compound, space group, case, lab value, method, remark, result
iron(II) orthosilicate spinel, -, +1.5% biaxial strain in the (001) plane, -, PBE, -, net magnetization 1.14 μB/atom
BaAg2S2, P-3m1, -, -, r2SCAN, -, calculated energy gap 1.34 eV
sodium metaniobate, R3m, -1.5% biaxial strain in the (0001) plane, -, PBE, -, total energy per atom referenced to zero strain 4.753 meV atom⁻¹; mean in-plane normal stress in the tension-positive convention -4.002 GPa
CdHgCl2Br2, P2_1/m, -, -, HSE06@PBE, -, calculated energy gap 3.15 eV
312 MAX phase Ti3C2Ge, -, -2.4% biaxial strain in the (0001) plane, -, PBE, -, cell volume per atom 12.0 Å³ per atom
Lu2C2O7, C2/m, -, -, optB88-vdW, -, conduction-band effective mass 0.97 mₑ
Sr2RuSnO6, I4/m, "+1% biaxial strain in the (100) plane, other dimensions held", -, BLYP, not the ground state, net magnetization 0.20 μB/atom
Ba2PdO3, Immm, +3% biaxial strain in the (001) plane, -, rVV10, -, DOS near EF (about ±0.2 eV) 0.160 states/eV per atom
cubic double perovskite strontium chromium rhenium oxide, -, -, -, PBEsol, doubtful, DOS near EF (about ±0.2 eV) 0.524 states/eV per atom
Y2PF3, Cmmm, -, -, rVV10, -, formation energy per atom -3.03 eV per atom
Ag2TaNbO6, R3, +3.6% biaxial strain in the (0001) plane, -, PBEsol, -, cell volume per atom 12.4 Å³ per atom
YSc2In2N5, Cm, -, -, PBE, doubtful: it includes the strain energy of another functional's geometry, energy relative to the ordered C2/m structure 4.782 meV atom⁻¹
TiWAl6, P4/mmm, -, -, EAM (force field), doubtful: it relaxed to a cell whose proportions differ from the given one's by over 8%, bulk modulus K 82 GPa
GeSn7, P-43m, -, -, SCAN, -, cell volume per atom 33.6 Å³ per atom
Ba3HfTi2O9, Amm2, +1.2% uniaxial strain along [001], -, PBEsol, -, conduction-band effective mass 0.80 mₑ
TiVMoC2, R3m, -, -, PBE, -, out-of-plane (c-axis) ρλ product 13.53 10⁻¹⁶ Ω m²
HfSnGe2O8, Cm, on the lattice of HfTiGe2O8, -, r2SCAN, -, conduction-band effective mass 0.37 mₑ
LiNbF3, P63/mmc, -, -, AM05, -, DOS near EF (about ±0.2 eV) 1.242 states/eV per atom
rock-salt indium mononitride, -, -, "InN (P63mc): band gap 0.7 eV (300 K, direct)", PBEsol, doubtful: so small a gap may close between the k-points, calculated energy gap 0.04 eV
GaScN2, P3m1, -, -, MACE-MPA-0 (machine-learned potential), -, formation energy per atom -1.06 eV per atom
SiC, Amm2, +2% biaxial strain in the (001) plane, "unstrained SiC (3-layer polytype, F-43m): highest zone-centre phonon 795 cm⁻¹ (Raman)", non-SCC DFTB (tight binding), without LO-TO splitting, highest phonon wavenumber at q = 0 (without LO–TO splitting) 893 cm⁻¹
TiPdGe, P4/nmm, -, -, LDA, -, DOS near EF (about ±0.2 eV) 0.822 states/eV per atom
Ge9Si, R3m, -, -, PET-OMAD-S (machine-learned potential), -, elastic stiffness constant C44 36.69 GPa; Poisson's ratio νH in the Hill approximation 0.246; empirical Vickers hardness estimate 6.169 GPa; longitudinal wave velocity of the polycrystalline aggregate 4.903 km/s; isotropic aggregate VS 2.847 km/s; Debye characteristic temperature from elastic data 333.4 K
Zr2CSn MAX phase, P63/mmc, +1.6% uniaxial strain along [11-20], -, PET-MAD-S 1.6 (machine-learned potential), -, cell volume per atom 18.3 Å³ per atom